Experimentally, TiO2 (anatase, I41/amd) has an electron mass of 1 m_e (smallest effective mass, slightly oxygen-deficient). r²SCAN predicts that cubic titanium(IV) oxide (space group Fm-3m) has an electron effective mass of 0.83 m₀. Experimentally, ZnPtF6 (R-3) has a density of 6.31 g/cm³ (LiSbF6 type, powder) and a = 4.98, c = 13.82 Å (diffraction). GGA-PBE gives ZnPtF6 (space group R-3) a ρ of 5.831 g cm⁻³, a mean nearest-neighbor separation of 1.978 Å, a cell parameter a of 5.163 Å, a c-axis lattice parameter of 13.86 Å and an average Zn-site bond length (6 nearest neighbors) of 2.055 Å. WC predicts that ordered Ga0.5Al0.5N (space group P3m1) has a theoretical lowest direct band-gap energy E_dir of 2.793 eV. EAM (force field) gives FeCo2Ni (space group Pmm2) a mean atomic volume of 11.2 Å^3/atom. r²SCAN predicts that KBa2Co3O6 (space group Fmm2) has a maximum local spin moment of 1.640 μ_B. GGA-PBEsol gives Ni2SnBi (space group P-6m2) an out-of-plane (c-axis) ρλ product of 15.90 10⁻¹⁶ Ω m². r²SCAN+D3(BJ) gives ordered MoS0.25Se1.75 (space group Pm) (biaxially strained by +1.5% in the (001) plane) a longest center-to-vertex distance in the S coordination polyhedron of 2.425 Å and an out-of-plane strain normal to (001) of -0.633 %. MACE-MPA-0 (machine-learned potential) gives ScB5N6 (space group P3m1) a mean atomic volume of 7.1 Å^3/atom. GGA-PBE gives GaAl3P2Sb2 (space group P-4m2) (remark: doubtful) an εs of 13.9. GGA-PBE gives Li2TaSbO6 (space group P4/m) (remark: doubtful) a hole effective mass (harmonic mean over directions) of 1.614 m₀. GGA-PBEsol gives zirconium orthogermanate (ZrGeO4) (space group Pmn2_1) a ρ of 5.689 g cm⁻³, a mean nearest-neighbor separation of 1.943 Å, a cell parameter a of 3.094 Å, a lattice parameter b of 9.315 Å, a c-axis lattice parameter of 4.615 Å and an average Zr-site bond length (6 nearest neighbors) of 2.077 Å. GGA-PBEsol gives GeZr3O8 (space group P-4m2) a ρ of 6.031 g cm⁻³, a mean nearest-neighbor separation of 2.013 Å, a cell parameter a of 3.522 Å, a c-axis lattice parameter of 10.53 Å and an average Ge-site bond length (4 nearest neighbors) of 1.969 Å. MACE-MPA-0+D3(BJ) (machine-learned potential) predicts that 2H-tungsten(IV) selenide has a lowest q = 0 optical phonon frequency ν_opt (minus sign if imaginary) of 22.46 1/cm. GGA-PBEsol gives ordered Sn0.5Ge0.5Te (space group Imma) a theoretical VBM–CBM gap of 0.00 eV. EAM (force field) predicts that W6Ag (space group Fmmm) (+1.6% biaxial strain in the (100) plane) has a strain energy Es of 11.20 meV atom⁻¹ and a direction-averaged in-plane stress σip (positive for tension) of 6.763 GPa. PET-OMat-S (machine-learned potential) gives Pt3In3BC (space group Amm2) (remark: without LO-TO splitting) an ω_max(Γ) of 673 1/cm. revTPSS gives TaCrN2 (space group P4/mmm) (remark: doubtful) a ⟨vF⟩ of 6.126 10⁵ m/s. GGA-PBE gives TiNbSi4 (space group F222) a ρ of 4.847 g cm⁻³, a mean nearest-neighbor separation of 2.552 Å, a cell parameter a of 4.819 Å, a lattice parameter b of 8.332 Å, a c-axis lattice parameter of 8.639 Å and an average Nb-site bond length (10 nearest neighbors) of 2.707 Å. GGA-PBE predicts that Ag2NiSn (space group Pmn21) (-2.4% biaxial strain in the (010) plane) has a near-Fermi-level density of states (DOS, window half-width ≈ 0.2 eV) of 0.462 states/eV per atom. GGA-PBE predicts that GaAl5N6 (space group R3) has an incompressibility of 191 GPa. GGA-PBE predicts that Hf3TiO8 (space group P-43m) has a lowest q = 0 optical phonon frequency ν_opt (minus sign if imaginary) of 93.13 1/cm, an orientationally averaged electronic relative permittivity εr,∞ of 5.460, a direction-averaged n(0) of 2.337 and a ne − no of 0.000. DFT-LDA predicts that Eu4Ag3InAs4 (space group P-6m2) (under 1.5 GPa) has a net magnetization of 2.29 μ_B/atom. r²SCAN gives ZrMoN2 (space group P-6m2) (biaxially strained by +1% in the (0001) plane) a near-Fermi-level density of states (DOS, window half-width ≈ 0.2 eV) of 0.483 states/eV per atom and a ⟨vF⟩ of 2.835 10⁵ m/s. GGA-PBEsol gives Ga2AlP3 (space group P3m1) a mean atomic volume of 20.2 Å^3/atom. rev-vdW-DF2 predicts that GeGa4Te7 (space group P-3m1) (uniaxial [1-100] strain of -1%) has a cell parameter a of 4.092 Å, a c-axis lattice parameter of 21.91 Å, a ρ of 6.466 g cm⁻³, a mean nearest-neighbor separation of 2.811 Å, a shortest Ga–neighbor distance in the first coordination shell of 2.747 Å and a longest center-to-vertex distance in the Ga coordination polyhedron of 3.076 Å. GGA-PBE gives HfSnO4 (space group Cmmm) (uniaxial [100] strain of +1%) a cell parameter a of 6.915 Å, a lattice parameter b of 6.903 Å, a c-axis lattice parameter of 3.211 Å, a ρ of 7.826 g cm⁻³, a mean nearest-neighbor separation of 2.093 Å and a shortest Sn–neighbor distance in the first coordination shell of 2.096 Å. GGA-PBEsol predicts that Li2ZrWO6 (space group R3) (biaxially strained by -0.5% in the (0001) plane) has an out-of-plane strain normal to (0001) of 0.325 %. EAM (force field) gives CoAgCu (space group P3m1) (applied [11-20]–[0001] shear of +3%) a strain energy Es of 1.299 meV atom⁻¹ and a shearing stress of 1.011 GPa. GW (G0W0@PBEsol) gives MgCdTe2 (space group P3m1) a theoretical lowest direct band-gap energy E_dir of 2.185 eV. PBE+D3(BJ) gives AuLi7O4 (space group R-3m) a theoretical lowest direct band-gap energy E_dir of 2.745 eV. GGA-PBE predicts that Fe3Co2Pd (space group P4/mmm) has a net magnetization of 2.05 μ_B/atom. HSEsol gives MgLiP (space group P-62m) a theoretical lowest direct band-gap energy E_dir of 1.227 eV.